Q: What does PET-OMat-S (machine-learned potential) give for KAgF2 (P63/mmc) (+1.5% biaxial strain in the (11-20) plane)?
A: The volume is 17.7 Å³ per atom.

Q: What does MACE-MPA-0 (machine-learned potential) give for rhombohedral Cu4CaAs2 (R-3m)?
A: The volume is 16.3 Å³ per atom.

Q: What does r2SCAN give for rhombohedral ordered CdSe0.4Te0.6 (R3m)?
A: The volume is 32.6 Å³ per atom.

Q: What does HISS give for Sc4CB (P2/m)?
A: The volume is 19.3 Å³ per atom.

Task: estimate the r2SCAN result for tetragonal CuPtCaSi2 (I-4m2).
Answer: volume 16.7 Å³ per atom

Task: estimate the HSE06 result for tetragonal CoSi2 (P4/mmm).
Answer: volume 12.3 Å³ per atom
In the lab, CoSi2 (Fm-3m) shows a volume of 12.87 Å³/atom (diffraction).

Q: What does r2SCAN give for orthorhombic InZrSc2 (Pmm2)?
A: The volume is 23.2 Å³ per atom.

Q: What does vdW-DF3-opt2 give for Y5N4 (R-3m)?
A: The volume is 16.5 Å³ per atom.

Task: estimate the PBEsol result for orthorhombic PtIr2Cr3Zr6 (Cmmm) (remark: doubtful: it relaxed to a cell whose proportions differ from the given one's by over 8%).
Answer: volume 17.0 Å³ per atom

Task: estimate the r2SCAN result for tetragonal ordered Mg0.25Cd0.25Zn0.5Se (I-42m).
Answer: volume 25.0 Å³ per atom

Task: estimate the MACE-MPA-0 (machine-learned potential) result for tetragonal Ru3Si (P4/mmm).
Answer: volume 13.2 Å³ per atom

Q: What does r2SCAN give for rhombohedral Cd5Mg2Se2Te5 (R3m)?
A: The volume is 32.8 Å³ per atom.